Computed values

Q: What does PBEsol give for FeCrN2 (P-4m2)?
A: The density is 5.921 g/cm3, the average nearest-neighbor distance is 1.836 Å, the lattice parameter a is 3.024 Å, the c lattice constant is 4.166 Å and the Cr-site bond length averaged over the 4 nearest neighbours is 1.837 Å.

Task: estimate the PBE result for SnGeO3 (Cm).
Answer: density 5.273 g/cm3, average nearest-neighbor distance 1.908 Å, lattice parameter a 14.28 Å, b lattice parameter 2.969 Å, c lattice constant 7.117 Å and β angle of the conventional unit cell 92.59 deg

Task: estimate the PBEsol result for AlNb6As (Pm-3).
Answer: density 8.207 g/cm3, average nearest-neighbor distance 2.622 Å, lattice parameter a 5.110 Å and As-site bond length averaged over the 12 nearest neighbours 2.854 Å

Q: What does rev-vdW-DF2 give for MoTaTe4 (P-6m2)?
A: The density is 8.356 g/cm3, the average nearest-neighbor distance is 2.768 Å, the lattice parameter a is 3.606 Å, the c lattice constant is 13.89 Å and the Te-site bond length averaged over the 3 nearest neighbours is 2.768 Å.

Q: What does r²SCAN give for Si5Ge7P16 (P1)?
A: The density is 3.207 g/cm3, the average nearest-neighbor distance is 2.263 Å, the lattice parameter a is 7.135 Å, the b lattice parameter is 9.658 Å, the c lattice constant is 9.842 Å and the P-site bond length averaged over the 3 nearest neighbours is 2.309 Å.

Task: estimate the LDA result for Nb2TaPbO6 (Amm2).
Answer: density 8.983 g/cm3, average nearest-neighbor distance 2.048 Å, lattice parameter a 2.842 Å, b lattice parameter 11.91 Å and c lattice constant 7.316 Å

Q: What does PBEsol give for cubic PbTiO3 (Pm-3m)?
A: The density is 8.345 g/cm3, the average nearest-neighbor distance is 2.123 Å, the lattice parameter a is 3.921 Å and the Ti-site bond length averaged over the 6 nearest neighbours is 1.961 Å.
In the lab, it shows a = 3.961 Å (cubic perovskite). In the lab, PbTiO3 (tetragonal, P4mm) shows a density of 7.95 g/cm³ (single crystal, 293 K).

Task: estimate the PBEsol result for ScInTe2Se (P2/m).
Answer: density 6.178 g/cm3, average nearest-neighbor distance 2.828 Å, lattice parameter a 3.802 Å, b lattice parameter 3.781 Å, c lattice constant 9.333 Å and β angle of the conventional unit cell 98.29 deg

Task: estimate the PBE result for CdMnS2 (R3m) (remark: not the ground state).
Answer: density 3.994 g/cm3, average nearest-neighbor distance 2.455 Å, lattice parameter a 4.092 Å, c lattice constant 19.91 Å and S-site bond length averaged over the 4 nearest neighbours 2.502 Å

Q: What does PBE give for ScP (F-43m)?
A: The density is 2.425 g/cm3, the average nearest-neighbor distance is 2.566 Å, the lattice parameter a is 5.925 Å and the P-site bond length averaged over the 4 nearest neighbours is 2.566 Å.
In experiments on ScP (Fm-3m), the density is 3.28 g/cm³ (X-ray).

Task: estimate the PBE result for MoSiC2 (P-4m2).
Answer: density 5.191 g/cm3, average nearest-neighbor distance 1.946 Å, lattice parameter a 3.140 Å, c lattice constant 4.805 Å and Mo-site bond length averaged over the 4 nearest neighbours 2.042 Å

Task: estimate the PBEsol result for ReMg2B6 (P6/mmm).
Answer: density 6.104 g/cm3, average nearest-neighbor distance 1.966 Å, lattice parameter a 3.003 Å, c lattice constant 10.44 Å and Re-site bond length averaged over the 12 nearest neighbours 2.410 Å

Q: What does PBE give for CrMoTe6 (Fm-3m)?
A: The density is 5.079 g/cm3, the average nearest-neighbor distance is 2.630 Å, the lattice parameter a is 10.61 Å and the Te-site bond length averaged over the 2 nearest neighbours is 2.653 Å.

Q: What does PBEsol give for Pb11Bi (Pmm2) (+1.6% uniaxial strain along [001])?
A: The density is 11.48 g/cm3.

Q: What does PBEsol give for CuNi3Al4 (P4/mmm)?
A: The density is 6.010 g/cm3, the average nearest-neighbor distance is 2.482 Å, the lattice parameter a is 2.876 Å, the c lattice constant is 11.61 Å and the Cu-site bond length averaged over the 14 nearest neighbours is 2.702 Å.

Q: What does PBEsol give for anatase-type ZrO2?
A: The density is 4.806 g/cm3, the average nearest-neighbor distance is 2.065 Å, the lattice parameter a is 3.999 Å, the c lattice constant is 10.65 Å and the Zr-site bond length averaged over the 6 nearest neighbours is 2.092 Å.
Experiment gives ZrO2 (baddeleyite, P21/c) a density of 5.73 g/cm³ (single crystal, approximate, natural mineral).

Task: estimate the PBE result for Si (I4/mmm) (initial space group I4/mmm).
Answer: density 3.199 g/cm3, average nearest-neighbor distance 2.650 Å, lattice parameter a 3.317 Å, c lattice constant 2.650 Å and smallest separation between any silicon atom and another atom 2.650 Å
In the lab, Si (cubic, Fd-3m) shows a density of 2.33 g/cm³ (298 K).

Task: estimate the PBEsol result for Fe4DyLu (F-43m) (+1.2% biaxial strain parallel to (001)).
Answer: density 10.60 g/cm3, average nearest-neighbor distance 2.620 Å, min. Dy–1NN distance 2.891 Å, longest Dy–X distance (X = first-shell neighbor) 3.056 Å and strain along the (001) plane normal -1.263 %

Task: estimate the r²SCAN result for Ti2BiKO6 (I-42m).
Answer: density 6.216 g/cm3, average nearest-neighbor distance 2.080 Å, lattice parameter a 5.455 Å, c lattice constant 7.896 Å and Ti-site bond length averaged over the 6 nearest neighbours 1.968 Å
Experiment gives K0.5Bi0.5TiO3 (alloy, tetragonal, P4mm) a density of 5.77 g/cm³ (ceramic, 298 K, X-ray density, powder XRD Rietveld).

Q: What does PBEsol give for TiBaS3 (P63/mmc)?
A: The density is 4.281 g/cm3, the average nearest-neighbor distance is 2.591 Å, the lattice parameter a is 6.637 Å, the c lattice constant is 5.722 Å and the Ti-site bond length averaged over the 6 nearest neighbours is 2.410 Å.
Experiment gives it a = 6.756, c = 5.798 Å (diffraction).

Task: estimate the rev-vdW-DF2 result for GeIn2Sb2Te7 (P3m1).
Answer: density 6.421 g/cm3, average nearest-neighbor distance 2.986 Å, lattice parameter a 4.303 Å, c lattice constant 23.21 Å and In-site bond length averaged over the 6 nearest neighbours 3.031 Å

Task: estimate the PBEsol result for B2 ZnAu (Pm-3m).
Answer: density 14.23 g/cm3, average nearest-neighbor distance 2.709 Å, lattice parameter a 3.129 Å and Au-site bond length averaged over the 8 nearest neighbours 2.709 Å
In the lab, it shows a = 3.14 Å (B2).

Q: What does PBEsol give for Fe2Pd (C2/c)?
A: The density is 9.543 g/cm3, the average nearest-neighbor distance is 2.557 Å, the lattice parameter a is 4.596 Å, the b lattice parameter is 7.823 Å, the c lattice constant is 4.522 Å and the β angle of the conventional unit cell is 111.0 deg.

Task: estimate the PBEsol result for AsNiO3 (R-3c) (remark: not the ground state).
Answer: density 5.672 g/cm3, average nearest-neighbor distance 1.847 Å, lattice parameter a 5.180 Å, c lattice constant 13.73 Å and As-site bond length averaged over the 9 nearest neighbours 2.497 Å